First-principles data

Within HSE06@PBE, Al2CdGeO6 in R3 is found to have a calculated smallest direct gap of 4.276 eV.
Within HSE06, In3AlGa4As8 in R3m is found to have a calculated smallest direct gap of 1.015 eV.
Within PBE0@PBE, BeLiAs in P4/nmm (-2% uniaxial strain along [100]) is found to have a calculated smallest direct gap of 2.494 eV.
A sheet of BiSbTe3 was studied in WC, where its calculated smallest direct gap equals 1.056 eV.
Within HSE03, a sheet of molybdenum(IV) selenide (+1% uniaxial strain along a shortest lattice vector) is found to have a calculated smallest direct gap of 1.698 eV.
Within PBE0, Ti2LaKO6 in Amm2 (on the lattice of KLaZr2O6) is found to have a calculated smallest direct gap of 5.167 eV.
Within HSE06@PBE, InAl2GaO6 in R3 (+0.75% shear strain between [1-100] and [0001]) is found to have a calculated smallest direct gap of 5.116 eV.
Within HSE06, γ-CuI in F-43m is found to have a calculated smallest direct gap of 2.679 eV. As measured, CuI (F-43m) has a band gap of 2.95 eV (sphalerite, 298 K, direct).
spinel zinc aluminum sulfide (-0.8% uniaxial strain along [110]) was studied in PBE, where its calculated smallest direct gap equals 2.437 eV.
Within HSE06@PBE, Pb8SSe7 in Amm2 is found to have a calculated smallest direct gap of 0.687 eV.
magnesium metastannate in I4/mcm was studied in HSE06, where its calculated smallest direct gap equals 3.466 eV.
Within PBE0, Cd2AsBr in R3m is found to have a calculated smallest direct gap of 0.302 eV.
PbSi5C6 in P3m1 was studied in PBE, where its calculated smallest direct gap equals 0.893 eV.
Ti2YKO6 in Amm2 was studied in HSE06, where its calculated smallest direct gap equals 4.325 eV.
Within PBEsol, ZnMgO2 in P3m1 (-1% biaxial strain in the (0001) plane) is found to have a calculated smallest direct gap of 1.361 eV. In experiments on ZnMgO2 (alloy, P63mc), the band gap is 4.5 eV (film).
SnGeSi6O16 in C2 (-1% biaxial strain in the (010) plane) was studied in PBE, where its calculated smallest direct gap equals 3.972 eV.
TiCdPAs in R3m was studied in HSE06, where its calculated smallest direct gap equals 1.794 eV.
Within LDA, SnTiBa2O6 in P4/mmm (+3% biaxial strain in the (001) plane) is found to have a calculated smallest direct gap of 1.861 eV.
Within PBE+D3(BJ), GaInPAs in R3m (+2.4% biaxial strain in the (0001) plane) (remark: doubtful: the gap is so narrow that the bands may be crossed or inverted) is found to have a calculated smallest direct gap of 0.016 eV.
Within WC, trigonal Te in P3121 (+2% biaxial strain in the (0001) plane, other dimensions held) is found to have a calculated smallest direct gap of 0.260 eV. Experimentally, unstrained Te (P3121) has a band gap of 0.33 eV (298 K).
ScYSi2O7 in C2 (-0.8% biaxial strain in the (100) plane) was studied in GW (G0W0 from PBE), where its calculated smallest direct gap equals 7.492 eV.
Within HSE06, β-dizinc pyrophosphate in C2/m is found to have a calculated smallest direct gap of 6.070 eV.
Within HSE06@PBE, ZrGeO4 in Pmn21 (-1.5% biaxial strain in the (100) plane) is found to have a calculated smallest direct gap of 4.014 eV.
Within HSE06@PBE, SnGe2N4 in Imma (-2% biaxial strain in the (001) plane) is found to have a calculated smallest direct gap of 2.256 eV.